{"formula": "intermetallic FeIrZn4", "sg": "C2/m", "xc": "GGA-PBEsol", "bulk modulus [GPa]": 163}
{"formula": "C4H8N2O2Se", "sg": "P-1", "case": "+3% uniaxial strain along [010]", "xc": "HSE06+D3", "lattice constant a [Å]": 5.870, "lattice constant b [Å]": 7.335, "lattice constant c [Å]": 8.638, "density [g/cm³]": 1.902, "mean distance to the nearest neighbour [Å]": 1.168, "shortest distance from Se to its first shell of neighbours [Å]": 1.890}
{"formula": "RuPt2AgAl4", "sg": "Pmmm", "xc": "MACE-MPA-0 (machine-learned potential)", "shear modulus (Hill average) [GPa]": 44.95, "Young's modulus (Hill average) [GPa]": 124.0, "Poisson's ratio (Hill average)": 0.379, "longitudinal speed of sound in a polycrystal [km/s]": 4.784, "transverse speed of sound in a polycrystal [km/s]": 2.113, "elastic Debye temperature [K]": 290.7}
{"formula": "intermetallic CrPd6Au2", "sg": "C2/m", "xc": "HSE12s", "remark": "not the ground state", "net magnetic moment [μB/atom]": 0.4}
{"formula": "intermetallic Ti5WRu4", "sg": "P4/mmm", "xc": "GGA-PBEsol", "formation energy [eV/atom]": -0.6}
{"formula": "hafnium zirconium niobium sulfide (HfZr2NbS8)", "sg": "I4/mmm", "xc": "mBEEF", "computed band gap [eV]": 0.0}
{"formula": "Ca2SiS4", "sg": "P21/m", "case": "using the Sr2SiS4 cell parameters", "xc": "r2SCAN meta-GGA", "mean electron effective mass [m_e]": 0.91}
{"formula": "intermetallic La2Zn17", "sg": "R-3m", "xc": "HSE06 hybrid DFT", "remark": "doubtful: it includes the strain energy of another functional's geometry", "formation energy [eV/atom]": -0.3, "experiment": "formation enthalpy = -473 kJ/mol (give or take 0.036, at 298 K, by solution calorimetry in tin)"}
{"formula": "Cs2MoI3Br3", "sg": "P-3m1", "case": "+2% biaxial strain in the (0001) plane", "xc": "r2SCAN meta-GGA", "net magnetic moment [μB/atom]": 0.2}
{"formula": "CdHfN2", "sg": "I41/amd", "xc": "GGA-PBEsol", "volume [Å³/atom]": 13}
{"formula": "sodium tin bromide (NaSnBr3)", "sg": "P1", "xc": "r2SCAN+rVV10", "hole mass (harmonic mean over directions) [m_e]": 2.600}
{"formula": "BaSrCaFeO6", "sg": "P42/mmc", "xc": "r2SCAN meta-GGA", "density [g/cm³]": 5.139, "mean distance to the nearest neighbour [Å]": 2.081, "lattice constant a [Å]": 5.754, "lattice constant c [Å]": 8.137}
{"formula": "MoSn3S6Se2", "sg": "C2/m", "xc": "GGA-PBEsol", "density of states within about 0.4 eV of the Fermi level [states/eV per atom]": 0.511}
{"formula": "PdS2O5", "sg": "C2/c", "case": "under biaxial strain of +2.4% in the (010) plane", "xc": "PBEsol+DMFT", "largest lasting moment of a d shell in the paramagnet [μB]": 0.023, "largest instantaneous moment of a d shell [μB]": 0.793}
{"formula": "gadolinium indium silicide (Gd3In3Si)", "sg": "Imm2", "xc": "GGA-PBEsol", "net magnetic moment [μB/atom]": 3.2}
{"formula": "Hf4SnC3", "sg": "P63/mmc", "xc": "DFT-LDA", "remark": "doubtful: it includes the strain energy of another functional's geometry", "formation energy [eV/atom]": -1.0}
{"formula": "cadmium manganese sulfide (CdMnS2)", "sg": "Cm", "xc": "DFT-LDA", "mean electron effective mass [m_e]": 0.21}
{"formula": "iron palladium selenide (FePdSe4)", "sg": "R-3", "xc": "PET-OMat-S (machine-learned potential)", "formation energy [eV/atom]": -0.3}
{"formula": "Y2S2Te", "sg": "I4/mmm", "xc": "WC", "hole mass (harmonic mean over directions) [m_e]": 0.436}
{"formula": "intermetallic CoNi5Cu4", "sg": "P4/mmm", "case": "uniaxially strained by -2.4% along [100]", "xc": "MS1", "largest spin moment on one atom [μB]": 1.899}
{"formula": "AlGeTe3", "sg": "P-31m", "xc": "rev-vdW-DF2", "volume [Å³/atom]": 30}
{"formula": "MgCdSe2", "sg": "P-4m2", "xc": "MS0", "computed smallest direct gap [eV]": 1.947}
{"formula": "COTe", "sg": "R3m", "xc": "r2SCAN+D3(BJ)", "elastic constant C13 [GPa]": 1.51, "elastic constant C33 [GPa]": 31.25, "elastic constant C44 [GPa]": 3.01, "Poisson's ratio (Hill average)": 0.236}
{"formula": "tungsten molybdenum selenide (W2MoSe6)", "sg": "P-6m2", "case": "under biaxial strain of +1.5% in the (0001) plane", "xc": "DFT-LDA", "mean electron effective mass [m_e]": 0.72}
{"formula": "In2Ag2Sn3", "sg": "I4/mmm", "xc": "MS1", "remark": "doubtful: it includes the strain energy of another functional's geometry", "formation energy [eV/atom]": 0.0}
{"formula": "magnesium cadmium scandium nitride (MgCdScN)", "sg": "P21/m", "case": "Pm-ordered, unlike-pair fraction 56%", "xc": "r2SCAN meta-GGA", "density of states within about 0.4 eV of the Fermi level [states/eV per atom]": 0.494, "energy relative to the P2/m order [meV/atom]": 6.332}
{"formula": "U2Cu2In", "sg": "P4/mbm", "xc": "rev-vdW-DF2+SOC", "remark": "not the ground state", "density of states within about 0.2 eV of the Fermi level [states/eV per atom]": 2.097, "largest spin moment on one atom [μB]": 2.315, "largest orbital moment on one atom, in size [μB]": 1.386}
{"formula": "FeP", "sg": "I4/mmm", "xc": "r2SCAN+SOC", "density of states within about 0.4 eV of the Fermi level [states/eV per atom]": 0.702, "largest spin moment on one atom [μB]": 2.361, "largest orbital moment on one atom, in size [μB]": 0.032, "experiment": "FeP (MnP-type orthorhombic, helimagnetic, Pnma): ordered moment = 0.37 μB (for Fe, neutron diffraction)"}
{"formula": "Fe5Ge", "sg": "P-3m1", "case": "spins ferromagnetic", "xc": "GGA-PBEsol", "volume [Å³/atom]": 11}
{"formula": "mercury indium sulfide (HgIn2S4)", "sg": "I-4", "xc": "PBEsol+D3", "volume [Å³/atom]": 24, "experiment": "HgIn2S4 (Fd-3m): volume = 22.57 Å³/atom (diffraction)"}
{"formula": "Ga7AlP4As4", "sg": "R3m", "xc": "GGA-PBEsol", "hole mass (harmonic mean over directions) [m_e]": 0.165}
{"formula": "Sr4Co5Pd3Sn2Ge6", "sg": "Fmm2", "xc": "MACE-MPA-0 (machine-learned potential)", "remark": "without LO-TO splitting", "highest zone-center phonon frequency [cm-1]": 226}